Ni2AgTe3 (P-3m1)
functional: r2SCAN meta-GGA
lattice constant a: 7.627 Å
unit-cell edge length c: 5.271 Å

Ba2MgUO6 (Fm-3m, no. 225)
functional: DFT (PBEsol)
lattice constant a: 8.339 Å
experiment: a = 8.381 Å (experimental value quoted from Galasso)

Y2Fe3Al (R-3m, no. 166)
functional: DFT (PBEsol)
lattice constant a: 5.129 Å
unit-cell edge length c: 12.62 Å

Hf3Pd4Bi2Sb2 (Fmm2, no. 42), Ta replacing Hf (site 2 of 2), 1 out of 9
functional: r2SCAN meta-GGA
lattice constant a: 8.992 Å
b lattice parameter: 8.993 Å
unit-cell edge length c: 12.66 Å
doped-site bond distance d_avg, averaged over the 4 nearest neighbours: 2.636 Å
change in average atomic volume: -0.345 %

InGa5P4As2 (C222), S substituting for As, 1 in 4
functional: r2SCAN meta-GGA
lattice constant a: 5.624 Å
b lattice parameter: 16.70 Å
unit-cell edge length c: 5.607 Å
doped-site bond distance d_avg, averaged over the 4 nearest neighbours: 2.466 Å
change in average atomic volume: 0.131 %

La3Pd4Zn4 (C2/m, no. 12), Ge replacing Zn, 1 out of 12
functional: r2SCAN meta-GGA
lattice constant a: 8.505 Å
b lattice parameter: 14.46 Å
unit-cell edge length c: 4.218 Å
doped-site bond distance d_avg, averaged over the 5 nearest neighbours: 2.659 Å
change in average atomic volume: 0.019 %

Yb3InC (Pm-3m, no. 221), Sn replacing In, 1 out of 8
functional: r2SCAN meta-GGA
remark: doubtful
lattice constant a: 4.881 Å
doped-site bond distance d_avg, averaged over the 12 nearest neighbours: 3.420 Å

HfWTi2O8 (Cmmm, no. 65)
functional: r2SCAN meta-GGA
lattice constant a: 6.615 Å
b lattice parameter: 6.697 Å
unit-cell edge length c: 6.051 Å

wolframite-type indium vanadate (P2/c, no. 13), Zn replacing In, 1 out of 4
functional: r2SCAN meta-GGA
lattice constant a: 4.677 Å
b lattice parameter: 5.666 Å
unit-cell edge length c: 4.913 Å
doped-site bond distance d_avg, averaged over the 6 nearest neighbours: 2.141 Å
change in average atomic volume: -1.251 %

MgScNiCu (F-43m), Hf substituting for Sc, 1 in 8
functional: r2SCAN meta-GGA
lattice constant a: 6.256 Å
doped-site bond distance d_avg, averaged over the 8 nearest neighbours: 2.673 Å
change in average atomic volume: -0.132 %

InGaN2 (P-4m2)
functional: r2SCAN meta-GGA
lattice constant a: 3.342 Å
unit-cell edge length c: 9.569 Å

Ta4Nb3C7 (R-3m, no. 166)
functional: r2SCAN meta-GGA
lattice constant a: 3.161 Å
unit-cell edge length c: 54.23 Å